Calculated properties

Compound & Space group & Case & Functional & Remark & Result & expt. \\
\hline
PbSnO2 & - & 2D slab & DFT-PBE & - & cell length a 4.171 Å; b lattice parameter 7.427 Å; average nearest-neighbor distance ⟨d_NN⟩ 2.229 Å; thickness d from the bottommost to the topmost atom 2.462 Å & - \\
ScCd2InO5 & P6_3/mmc & - & DFT-r2SCAN & - & cell length a 3.517 Å; unit-cell edge length c 24.35 Å; ρ_calc 5.915 g/cm3; average nearest-neighbor distance ⟨d_NN⟩ 2.154 Å & - \\
SiGe & Pmma & - & DFT-PBEsol & - & cell length a 3.918 Å; b lattice parameter 3.923 Å; unit-cell edge length c 5.531 Å; ρ_calc 3.935 g/cm3; average nearest-neighbor distance ⟨d_NN⟩ 2.381 Å; shortest Ge nearest-neighbour distance 2.398 Å & - \\
IGZO & R3m & +2.4% uniaxial strain along [11-20] & DFT-PBE & - & cell length a 3.357 Å; unit-cell edge length c 25.97 Å; ρ_calc 6.071 g/cm3; average nearest-neighbor distance ⟨d_NN⟩ 2.009 Å; shortest In nearest-neighbour distance 2.201 Å; d_max from In to its first coordination shell 2.241 Å & InGaZnO4 (R-3m): density 6.1 g/cm³ (single crystal, epitaxial film, X-ray reflectivity) \\
rock-salt HgS & Fm-3m & at 6 GPa & DFT-PBE & - & cell length a 5.440 Å; ρ_calc 9.600 g/cm3; average nearest-neighbor distance ⟨d_NN⟩ 2.720 Å; shortest Hg nearest-neighbour distance 2.720 Å; d_max from Hg to its first coordination shell 2.720 Å; (V − V_0)/V_0 -7.145 % & HgS (trigonal, red, P3121) at ambient pressure: density 8.1 g/cm³ (293 K) \\
CuSb2GaTe5 & P3m1 & - & PBE+D3(BJ) & - & cell length a 4.135 Å; unit-cell edge length c 16.36 Å; ρ_calc 6.955 g/cm3; average nearest-neighbor distance ⟨d_NN⟩ 2.893 Å & - \\
Hf3P2S3 & P-62m & +1% biaxial strain in the (0001) plane & DFT-PBE & - & cell length a 7.184 Å; unit-cell edge length c 3.548 Å; ρ_calc 7.263 g/cm3; average nearest-neighbor distance ⟨d_NN⟩ 2.582 Å; shortest Hf nearest-neighbour distance 2.502 Å; d_max from Hf to its first coordination shell 2.822 Å & - \\
CuPt-ordered Ga0.5Al0.5As & - & +1.2% uniaxial strain along [0001] & DFT-PBEsol & - & cell length a 4.013 Å; unit-cell edge length c 19.93 Å; ρ_calc 4.418 g/cm3; average nearest-neighbor distance ⟨d_NN⟩ 2.465 Å; shortest Ga nearest-neighbour distance 2.468 Å; d_max from Ga to its first coordination shell 2.482 Å & - \\
ferrous chloride & C2/m & +3% biaxial strain in the (001) plane & rev-vdW-DF2 & not the ground state & cell length a 6.399 Å; b lattice parameter 3.548 Å; unit-cell edge length c 6.045 Å; ρ_calc 3.283 g/cm3; average nearest-neighbor distance ⟨d_NN⟩ 2.469 Å; shortest Cl nearest-neighbour distance 2.469 Å & unstrained FeCl2 (hexagonal, R-3m): density 3.16 g/cm³ (298 K) \\
FeNi2F9 & P-3m1 & - & PBE+U & - & cell length a 5.420 Å; unit-cell edge length c 6.589 Å & - \\
ordered In0.5Al0.5YN2 & P3m1 & - & DFT-PBEsol & - & cell length a 3.597 Å; unit-cell edge length c 10.98 Å; ρ_calc 5.070 g/cm3; average nearest-neighbor distance ⟨d_NN⟩ 2.084 Å; shortest In nearest-neighbour distance 2.169 Å; d_max from In to its first coordination shell 2.175 Å & - \\
FePdNiPt & P4/mmm & +2.4% biaxial strain in the (001) plane & DFT-PBEsol & - & cell length a 3.866 Å; unit-cell edge length c 7.094 Å; ρ_calc 13.03 g/cm3; average nearest-neighbor distance ⟨d_NN⟩ 2.578 Å; shortest Ni nearest-neighbour distance 2.531 Å; d_max from Ni to its first coordination shell 2.734 Å & - \\
Pb3Si5 & Amm2 & - & DFT-PBEsol & - & cell length a 3.948 Å; b lattice parameter 8.607 Å; unit-cell edge length c 12.46 Å; ρ_calc 5.979 g/cm3; average nearest-neighbor distance ⟨d_NN⟩ 2.481 Å; shortest Si nearest-neighbour distance 2.368 Å & - \\
YScTa2O8 & P2 & -1% uniaxial strain along [010] & DFT-PBEsol & - & cell length a 4.976 Å; b lattice parameter 5.589 Å; unit-cell edge length c 5.175 Å; ρ_calc 7.213 g/cm3; average nearest-neighbor distance ⟨d_NN⟩ 1.964 Å; shortest Ta nearest-neighbour distance 1.888 Å & - \\
LuLaIr6B4 & P6/mmm & -3% uniaxial strain along [0001] & DFT-PBE & - & cell length a 5.533 Å; unit-cell edge length c 6.183 Å; ρ_calc 15.30 g/cm3; average nearest-neighbor distance ⟨d_NN⟩ 2.356 Å; shortest B nearest-neighbour distance 2.199 Å; d_max from B to its first coordination shell 2.247 Å & - \\
Nb5N6 & P63/mcm & -1% biaxial strain in the (11-20) plane & DFT-r2SCAN & - & cell length a 5.179 Å; unit-cell edge length c 10.30 Å; ρ_calc 7.551 g/cm3; average nearest-neighbor distance ⟨d_NN⟩ 2.133 Å; shortest Nb nearest-neighbour distance 2.116 Å; d_max from Nb to its first coordination shell 2.195 Å & unstrained Nb5N6 (P63/mcm): a = 5.193, c = 10.38 Å (diffraction) \\
ordered In0.5Ga0.5Se0.5Te0.5 & P-6m2 & - & PBE+D3(BJ) & - & cell length a 4.044 Å; unit-cell edge length c 16.70 Å; ρ_calc 5.491 g/cm3; average nearest-neighbor distance ⟨d_NN⟩ 2.646 Å; shortest Se nearest-neighbour distance 2.561 Å; d_max from Se to its first coordination shell 2.561 Å & - \\
Hf2ZrNbO8 & P-4m2 & +0.75% uniaxial strain along [110] & DFT-r2SCAN & - & cell length a 3.578 Å; unit-cell edge length c 10.29 Å; ρ_calc 8.435 g/cm3; average nearest-neighbor distance ⟨d_NN⟩ 2.055 Å; shortest Zr nearest-neighbour distance 2.069 Å; d_max from Zr to its first coordination shell 2.069 Å & - \\
Pb2SnI6 & P-3m1 & +3% biaxial strain in the (0001) plane & rVV10 & - & cell length a 4.723 Å; unit-cell edge length c 20.17 Å; ρ_calc 5.517 g/cm3; average nearest-neighbor distance ⟨d_NN⟩ 3.285 Å; shortest Sn nearest-neighbour distance 3.264 Å; d_max from Sn to its first coordination shell 3.264 Å & - \\
M'-lutetium tantalate & - & +3% biaxial strain in the (001) plane & DFT-PBEsol & - & cell length a 5.208 Å; b lattice parameter 5.548 Å; unit-cell edge length c 5.135 Å; ρ_calc 9.444 g/cm3; average nearest-neighbor distance ⟨d_NN⟩ 1.979 Å; shortest Lu nearest-neighbour distance 2.211 Å & LuTaO4 (M'-type fergusonite, P2/a, P2/c): a = 5.237, b = 5.424, c = 5.058 Å (ceramic, P2/a setting, powder XRD, on the paper's own axes); unstrained LuTaO4 (phase not stated): density 9.75 g/cm³ \\
TbMo2Fe10 & Immm & - & DFT-PBE & - & cell length a 4.717 Å; b lattice parameter 8.520 Å; unit-cell edge length c 8.582 Å & - \\
ordered In0.5Al0.5N & P3m1 & +0.75% biaxial strain in the (0001) plane & DFT (LDA) & - & cell length a 3.308 Å; unit-cell edge length c 5.388 Å; ρ_calc 5.523 g/cm3; average nearest-neighbor distance ⟨d_NN⟩ 1.946 Å; shortest N nearest-neighbour distance 1.857 Å; d_max from N to its first coordination shell 2.162 Å & - \\
AuCuBr2 & R3m & at 1.5 GPa & DFT-PBE & - & cell length a 4.002 Å; unit-cell edge length c 21.96 Å; ρ_calc 6.874 g/cm3; average nearest-neighbor distance ⟨d_NN⟩ 2.437 Å; mean first-shell distance at the Br site 2.470 Å & - \\
Gd2AlGe3 & Pnma & - & PBE+U & - & cell length a 6.863 Å; b lattice parameter 4.239 Å; unit-cell edge length c 18.00 Å & a = 6.803, b = 4.228, c = 17.817 Å (polycrystal, X-ray powder diffraction, on the paper's own axes) \\